Computed values

Sn3Se4S2 (P-1) by DFT (LDA) (remark: doubtful: it includes the strain energy of another functional's geometry) -> formation energy -0.39 eV per atom
intermetallic Pd2Ni5(100) slab (C2/m), t_film = 8.3 Å by DFT (LDA) -> mean nearest-neighbour (NN) spacing 2.401 Å, geometric slab thickness excluding atomic radii 7.182 Å, shortest interatomic distance d_min 2.314 Å
lithium germanide LiGe (I4_1/amd), (001) surface plane, t_film = 11.4 Å by DFT-PBE (remark: doubtful: it includes the strain energy of another functional's geometry) -> E_surf 0.43 J/m^2
HfGeSi4N8 (Pm) by MACE-MPA-0 (machine-learned potential) -> formation energy -0.96 eV per atom
C15 W2Hf (Fd-3m), vanadium substitutional on hafnium, 1 out of 8 by DFT-PBEsol -> substitution energy 1.70 eV
wurtzite SiGe (P63mc), (11-20) surface, 5.9 Å film, hydrogen-capped by DFT-r2SCAN -> EA 2.82 eV
baddeleyite (zirconium(IV) oxide) by PBE0@PBE -> theoretical band gap Eg 6.31 eV [experiment: band gap = 5.5 eV]
hafnium titanate (HfTiO4) (I-4m2), (100) surface plane, t_film = 3.9 Å by WC -> E_surf 0.78 J/m^2
vanadium tantalum niobium carbide VTaNbC3 (P3m1), neutral native carbon interstitial (C_{i}), 24-atom simulation cell by DFT-r2SCAN -> electronic density of states near the Fermi level (within about 0.4 eV) 0.387 states/eV per atom
gallium aluminum arsenide Ga3AlAs4 (P-4m2), mercury substitutional on gallium (Hg_{Ga}) (site 2 of 2), +1% (001) epitaxial strain, dopant fraction 1/12 by PBE+D3(BJ) (remark: doubtful) -> total spin moment ms of the cell 0.094 Bohr magnetons, maximum spin magnetic moment on a single atom 0.007 Bohr magnetons
cadmium iron cobalt bromide Cd2FeCoBr8, isolated sheet by DFT-PBE -> mean nearest-neighbour (NN) spacing 2.655 Å, out-of-plane distance between the outermost atoms 3.125 Å, lattice parameter a 7.748 Å, lattice constant b 13.71 Å, average bond length from Fe to its 6 closest atoms 2.639 Å, average bond length from Co to its 6 closest atoms 2.635 Å
hafnium niobium sulfide HfNbS4 (P-3m1), vanadium substitutional on niobium, 1 out of 4 by PBE+D3(BJ) -> electronic density of states near the Fermi level (within about 0.4 eV) 0.325 states/eV per atom, spin polarization around the Fermi energy 20.13 %, maximum spin magnetic moment on a single atom 1.413 Bohr magnetons
BiSnSbTe4 (R3m) by DFT (LDA) -> theoretical band gap Eg 0.18 eV
muriate of potash (KCl), thin (110)-oriented layer, around 11 Å in thickness by RPBE -> EA 1.40 eV
WSSe (P-6m2) by HSE06@PBE -> theoretical largest eigenvalue gap in the neighborhood of the Fermi level 1.023 eV, theoretical energy gap between occupied and unoccupied states 1.023 eV [experiment: WSSe (P3m1): optical gap = 1.9 eV (film, 1 layer, 0 K, photoluminescence)]
hafnium nitride iodide (HfNI), isolated sheet by vdW-DF2 -> ionization energy 5.14 eV
Pd2Al (Pnma) by DFT-PBE -> formation energy -0.81 eV per atom
W2MoReSe8, sheet by DFT-PBEsol -> maximum spin magnetic moment on a single atom 0.403 Bohr magnetons
TlAlBr4 (C2/m), sheet, 2 layers by DFT (LDA) -> EA 4.22 eV
YCuOS(11-20) slab (R3m), t_film = 11.4 Å by WC -> EA 2.47 eV
W2SSe3 (Pmc2_1), isolated sheet, 2 ML by HSE06@PBE -> theoretical band gap Eg 1.73 eV
yttrium silver fluoride YAgF4 (R-3m), (11-20) surface plane, t_film = 4.0 Å by SevenNet-l3i5 (machine-learned potential) -> E_surf 0.25 J/m^2
intermetallic LaY2(11-20) slab (P-6m2), t_film = 7.2 Å by PET-OMat-S (machine-learned potential) -> E_surf 0.81 J/m^2
SnGeS2Se2 (P2/m) by r2SCAN+D3(BJ) (remark: doubtful: it includes the strain energy of another functional's geometry) -> formation energy -0.36 eV per atom
titanium iridium oxide TiIrO4 (Cmmm), (100) surface plane, t_film = 6.4 Å by rev-vdW-DF2+U -> electronic density of states near the Fermi level (within about 0.2 eV) 0.514 states/eV per atom
CuSn4 (Ccce) by r2SCAN+SOC -> electronic density of states near the Fermi level (within about 0.2 eV) 0.392 states/eV per atom
ZrPCl (P3m1) by PBE+D3(BJ) -> cell volume per atom 22.9 Å3/atom
rhenium molybdenum oxide ReMoO6 (P4mm), fluorine substitutional on oxygen (F_{O}) (next to 2 Re), F doping level: 4.17% by DFT-PBEsol -> electronic density of states near the Fermi level (within about 0.4 eV) 0.203 states/eV per atom
GeSi3O8 (C2/m) by DFT-r2SCAN -> theoretical largest eigenvalue gap in the neighborhood of the Fermi level 4.693 eV, theoretical energy gap between occupied and unoccupied states 4.693 eV
cobalt monoboride (CoB) (Cmcm), (010) surface plane, t_film = 3.6 Å by DFT-PBEsol -> E_surf 2.91 J/m^2
alpha-zirconium monosilicide by DFT-PBEsol -> cell volume per atom 17.3 Å3/atom [experiment: volume = 17.41 Å³/atom (diffraction)]
NbTaCN (P3m1) by DFT-PBE -> electronic density of states near the Fermi level (within about 0.4 eV) 0.490 states/eV per atom